{"formula": "LiIn2SbTe2", "sg": "I-4m2", "case": "-0.75% biaxial strain in the (110) plane", "xc": "DFT-PBEsol", "atomic volume [Å³ per atom]": 32.8}
{"formula": "SrGe2BrCl5", "sg": "Cm", "xc": "r²SCAN+rVV10", "remark": "doubtful: the cells may differ in a second way, such as a distortion that only some of them made, so their differences needn't come from the stated change", "calculated band gap [eV]": 2.97}
{"formula": "ordered Hg0.2Zn0.8Se0.2Te0.8", "sg": "R3m", "xc": "DFT-r2SCAN", "hole effective mass (harmonic mean over directions) [m0]": 0.192}
{"formula": "10H-SiC", "sg": "P3m1", "case": "-0.5% biaxial strain in the (10-10) plane", "experiment": "unstrained SiC (3C (zinc blende), F-43m): highest zone-centre phonon = 797.5 cm⁻¹ (292 K, FTIR reflectance)", "xc": "DFT-PBEsol", "remark": "without LO-TO splitting", "top zone-centre optical mode [cm^-1]": 952}
{"formula": "Cu2ZnCdV2O8", "sg": "C2/m", "case": "+4.5% biaxial strain in the (001) plane, other dimensions held", "xc": "DFT-r2SCAN", "total energy per atom referenced to zero strain [meV atom⁻¹]": 31.85}
{"formula": "LaAuO", "sg": "P4/nmm", "xc": "MS0", "remark": "doubtful: the gap is so narrow that the bands may be inverted", "electron effective mass [m0]": 0.17}
{"formula": "NbCrCo", "sg": "Imma", "xc": "BEEF-vdW", "atomic volume [Å³ per atom]": 13.3}
{"formula": "In2Al5As7", "sg": "R3m", "case": "on the lattice of In2Al5P7", "xc": "DFT-HSE06", "calculated band gap [eV]": 1.41}
{"formula": "CaB2TiO6", "sg": "R-3c", "xc": "DFT-HSE06", "formation energy from the elements [eV per atom]": -2.93}
{"formula": "SrW2O6", "sg": "C2/m", "xc": "DFT-HSE06", "remark": "without LO-TO splitting", "top zone-centre optical mode [cm^-1]": 797}
{"formula": "Sr3CaSn2O8", "sg": "Pm", "xc": "MACE-MPA-0 (machine-learned potential)", "transverse wave speed cT in a polycrystalline solid [km s⁻¹]": 3.095, "elastic-constant Debye temperature TD [K]": 417.9}
{"formula": "Cu3Al", "sg": "I4/mmm", "xc": "DFT-r2SCAN", "atomic volume [Å³ per atom]": 12.1}
{"formula": "Al2B3P4Sb", "sg": "R3m", "xc": "optB88-vdW", "hole effective mass (harmonic mean over directions) [m0]": 0.346}
{"formula": "Re2FeAl", "sg": "Pmmm", "xc": "DFT-r2SCAN", "remark": "doubtful", "atomic volume [Å³ per atom]": 13.8}
{"formula": "Rb5NaSOTe", "sg": "P4mm", "xc": "evGW0@r²SCAN", "calculated band gap [eV]": 2.47}
{"formula": "Mg2Cd4ZnSe7", "sg": "R3m", "xc": "PET-MAD-S 1.6+D3(BJ) (machine-learned potential)", "formation energy from the elements [eV per atom]": -0.95}